With PBE+D3(BJ), we obtain for W2ZrMoTe8 (Pm, no. 6) a crystallographic density D_x of 8.724 g/cm^3, an average nearest-neighbor distance of 2.759 Å, a lattice parameter along the a axis of 6.507 Å, a lattice parameter b of 3.489 Å, a unit-cell edge length c of 13.24 Å and a conventional unit cell angle β of 93.99 degrees.
With PBE, we obtain for the (110) surface of YPtBi (F-43m) (7.2 Å film) a surface formation energy of 1.01 J m-2.
With HSE06@PBE, we obtain for GaAlO3 (R-3) a computed band gap E_g of 5.87 eV. Experiment gives GaAlO3 (alloy, R-3c) a band gap of 6.45 eV (film, XPS energy-loss onset).
Calculations on the (100) face of ScNbO4 (scandium niobate) (Pmn2_1, no. 31) (slab thickness = 5.1 Å) with PBE yield an electron affinity χ of 3.40 eV.